First-principles data

DFT-PBE run on titanium monosilicide(010) in Cmmm, no. 65, 8.4 Å thick finished: mean nearest-neighbour (NN) spacing = 2.633 angstrom, z_max − z_min of the slab's atomic positions = 6.299 angstrom, separation of the closest pair of atoms = 2.632 angstrom
MACE-MPA-0+D3(BJ) (machine-learned potential) run on P₂TaNbO₈ in Immm, no. 71 (remark: doubtful: the cell and its end members may not have kept one structure) finished: ΔE_mix vs. Cmmm PTaO₄ and Cmmm PNbO₄ = -7.380 meV atom⁻¹
revPBE run on SnGe in F4̄3m, no. 216, As on the Ge site (As_Ge), 25% As-doped (remark: doubtful) finished: near-Fermi-level density of states (DOS, window half-width ≈ 0.4 eV) = 0.268 states/eV per atom
MACE-MPA-0 (machine-learned potential) run on spinel Si₂GeN₄ finished: ΔE_mix vs. Fd3̄m Si₃N₄ and Fd3̄m Ge₃N₄ = -56.96 meV atom⁻¹
LAK run on aluminium antimonide(110), 13.1 Å thick finished: γ_surf = 0.67 J/m2
PET-MAD-S 1.6+D3(BJ) (machine-learned potential) run on WSTe in P3̄m1, no. 164, neutral Te monovacancy (V_Te), -2.25% biaxial strain in the (0001) plane of the ordered structure, 24-atom supercell, referenced to the pure elements finished: E_form = 1.53 eV
DFT-PBEsol run on rutile titanium(IV) oxide(100) in P4₂/mnm, no. 136, 4.6 Å thick finished: IP = 8.02 eV [experimental value: TiO2 (P42/mnm): ionisation energy = 8 eV ((110) face)]
DFT (LDA) run on 1T-PtSe2 in P-3m1, sheet, 1 layer finished: IP = 5.89 eV
DFT-PBEsol run on A15 triniobium germanide, Bi on the Ge site (Bi_Ge), 12.5% Bi-doped (remark: doubtful) finished: near-Fermi-level density of states (DOS, window half-width ≈ 0.4 eV) = 0.958 states/eV per atom
r2SCANh run on ZnGeN2 in R3m finished: calculated band gap = 0.00 eV [experimental value: ZnGeN2 (beta-NaFeO2-type orthorhombic, Pna21): band gap = 3.4 eV (powder, UV-vis diffuse reflectance)]
r2SCAN+D3(BJ) run on γ-trisilicon tetranitride in Fd3̄m, no. 227, neutral N monovacancy (V_N), 28-atom simulation cell (remark: doubtful) finished: total spin moment per cell = 0.500 Bohr magnetons, largest local magnetic moment (spin contribution) = 0.103 Bohr magnetons
PW91 run on WMo in Cmmm, no. 65 (remark: doubtful: it includes the strain energy of another functional's geometry) finished: ΔEf = 0.00 eV/atom
RPBE run on carborundum(010) in Cm, no. 8, 5.8 Å thick finished: EA = 4.50 eV [experimental value: SiC (6H, P63mc): electron affinity = 3.7 eV (300 K)]
HSE06@PBE run on WSSe in Cm, no. 8, 2D form, 3L (remark: doubtful) finished: EA = 3.60 eV
PBE+D3(BJ) run on WMoSe₃Te in C2/m, no. 12, 2D form, 1 monolayer (remark: doubtful) finished: EA = 3.91 eV
DFT-PBEsol run on ScGaAl₂O₆ in R3, no. 146, Si on the Al site (Si_Al) (site 2 of 2), 1 of 8 replaced (remark: doubtful) finished: total spin moment per cell = 0.481 Bohr magnetons, largest local magnetic moment (spin contribution) = 0.104 Bohr magnetons